With r²SCAN, we obtain for Sc₅Sb₄Se (#71) a magnetization M of 0.0 μ_B/atom.

With r²SCAN+rVV10, we obtain for Rb₂Na (10-14) (#194) a surface energy of 0.1 J m⁻².

Calculations on barium metaniobate (BaNb₂O₆) (#55) with r²SCAN yield a volume per atom of 14 Å³/atom. In the lab, BaNb2O6 (P21/c) shows a volume of 13.86 Å³/atom (diffraction).

Calculations on TlMoSe₂ (#194) with r²SCAN+rVV10 yield a magnetization M of 0.0 μ_B/atom.

Calculations on MgUHf₂₂O₂₄N₁₆ (021) (#6) with r²SCAN yield a surface energy of 1.2 J m⁻².

With r²SCAN, we obtain for GaTi4O3 (Cm) (remark: the magnetic order is undecided) a max. atomic moment of 0.66 μ_B, a μ_0M of 0.13 T and a magnitude of the spin polarization at the Fermi level of 16 %.

With r²SCAN+rVV10, we obtain for Tl₄SrTe₃ (#140) a magnetization M of 0.0 μ_B/atom.

Calculations on Ni₃Pt₈Cu (#164) with r²SCAN yield a max. atomic moment of 1.17 μ_B, a μ_0M of 0.00 T, a magnitude of the spin polarization at the Fermi level of 0.00 % and an energy by which FM order is favored over the best competing order of -36 meV per magnetic atom.

With r²SCAN, we obtain for Be₃InBP₄ (#215) a magnetization M of 0.0 μ_B/atom.

Calculations on lanthanum(III) oxide (La₂O₃) (#166) with r²SCAN yield a theoretical density of 6.59 g/cc, an energy relative to the most stable decomposition products of 35 meV atom⁻¹ and an atomization energy per atom of 6.92 eV/atom. Experiment gives La2O3 (P-3m1) a cohesive energy of 7.0141 eV per atom (0 K). Experiment gives La2O3 (hexagonal, P-3m1) a density of 6.51 g/cm³ (X-ray).

Calculations on LiSrCaMg₂ScN₄ (#11) (gap: HSE06, wavelength: 589, thickness: 500) with r²SCAN with independent particles and HSE06's gap, at long wavelengths yield a zero-frequency IPA refractive index n(0) of 2.23 and a zero-frequency birefringence at the independent-particle level of 0.091.

With r²SCAN, we obtain for ZrIrAl (#62) a theoretical density of 9.91 g/cc, an energy relative to the most stable decomposition products of -16 meV atom⁻¹, an atomization energy per atom of 6.49 eV/atom and a DOS at the Fermi level of 0.52 per eV per atom.

Calculations on Ca₉In₂O₁₂ (#1) with r²SCAN yield a magnetization M of 0.0 μ_B/atom.

With r²SCAN, we obtain for MgZn₄Al₁₀O₂₀ (#160) a magnetization M of 0.0 μ_B/atom.

Calculations on Cs2Y2OF6 (Immm) with HSE yield a magnetization M of 0.0 μ_B/atom.

With r²SCAN+rVV10, we obtain for Nb₂VAl (#225) a formation energy from the elements of -0.1 eV/atom.